Computed values

| Compound | Symmetry | Case | Method | Remark | Highest phonon wavenumber at q = 0 (without LO–TO splitting) [cm^-1] | measured |
|---|---|---|---|---|---|---|
| ordered ZnS₀.₅Te₀.₅ | #156 | under an applied pressure of 0.5 GPa | DFT (PBE) | without LO-TO splitting | 284 | - |
| La₂FeAlO₆ | #123 | - | CHGNet 0.3.0 (machine-learned potential) | without LO-TO splitting | 640 | - |
| SiO2 | P6322 | - | non-SCC DFTB (tight binding) | without LO-TO splitting | 1241 | SiO2 (rutile (stishovite), P42/mnm): highest zone-centre phonon = 967 cm⁻¹ (Raman scattering) |
| VCrN₂ | #25 | - | PET-OMat-S (machine-learned potential) | without LO-TO splitting | 704 | - |
| TaRhRu₂ | #123 | - | SevenNet-0 (machine-learned potential) | without LO-TO splitting | 154 | - |
| RbCdI3 | P63mc | - | DFT (PBEsol) | without LO-TO splitting | 146 | - |
| magnesium metagermanate (MgGeO₃) | #155 | under an applied pressure of 8 GPa | DFT (PBE) | without LO-TO splitting | 713 | MgGeO3 (R-3) at ambient pressure: highest zone-centre phonon = 722 cm⁻¹ (powder, Raman and infrared spectroscopy) |
| hexagonal gallium mononitride | - | -1% equibiaxial strain in (0001) | DFT (PBEsol) | without LO-TO splitting | 686 | unstrained GaN (P63mc): highest zone-centre phonon = 692 cm⁻¹ (300 K, inelastic x-ray scattering) |
| InGa₂As₃ | #119 | +2.4% equibiaxial strain in (001) | DFT (PBEsol) | without LO-TO splitting | 243 | - |
| RhCu₃ | #65 | -0.75% equibiaxial strain in (001) | DFT (PBE) | without LO-TO splitting | 262 | - |
| Ti2CN | P4/mmm | - | PET-MAD-S 1.6 (machine-learned potential) | without LO-TO splitting | 574 | - |
| Mg₂Cd₂Se₃Te | #25 | - | SevenNet-l3i5 (machine-learned potential) | without LO-TO splitting | 266 | - |
| LiNi₆P₄ | #187 | - | SevenNet-0 (machine-learned potential) | without LO-TO splitting | 367 | - |
| Ga₂AlAs₃ | #156 | +1.5% equibiaxial strain in (0001) | PET-OMAD-S+D3(BJ) (machine-learned potential) | without LO-TO splitting | 365 | - |
| ordered ZnSe₀.₅Te₀.₅ | #160 | ε_[0001] = +1%, uniaxial | DFT (PBEsol) | without LO-TO splitting | 208 | - |
| BaGa₂H₂ | #164 | uniaxially strained by +3% along [0001], zero transverse strain | PET-MAD-S 1.6 (machine-learned potential) | without LO-TO splitting | 1455 | - |
| aluminium nitride (AlN) | #225 | - | DFT (r2SCAN) | without LO-TO splitting | 475 | AlN (F-43m): highest zone-centre phonon = 646 cm⁻¹ (film, infrared spectroscopic ellipsometry) |
| MgSc2HfO6 | P-3m1 | - | MACE-MPA-0 (machine-learned potential) | doubtful: it relaxed to a cell whose proportions differ from the given one's by over 8%; without LO-TO splitting | 774 | - |
| TiNbO₄ | #166 | - | MACE-MPA-0 (machine-learned potential) | without LO-TO splitting | 490 | - |
| stannite Cu₂HgSiTe₄ | #121 | -1.2% equibiaxial strain in (001) | MACE-MPA-0 (machine-learned potential) | without LO-TO splitting | 324 | - |
| Mg2AsCl | R3m | at 2 GPa | PET-OMAD-S (machine-learned potential) | without LO-TO splitting | 341 | - |
| KNbO3 | P4mm | +2.4% uniaxial strain along [100] | DFT (PBEsol) | without LO-TO splitting | 564 | unstrained KNbO3 (orthorhombic perovskite, Amm2): highest zone-centre phonon = 601 cm⁻¹ (ceramic, Raman) |
| magnesium germanium nitride (MgGeN₂) | #166 | -2% equibiaxial strain in (0001) | MACE-MPA-0+D3(BJ) (machine-learned potential) | without LO-TO splitting | 677 | - |
| B1 indium mononitride | - | - | SevenNet-l3i5 (machine-learned potential) | without LO-TO splitting | 263 | InN (F-43m): highest zone-centre phonon = 457 cm⁻¹ (film, Raman scattering) |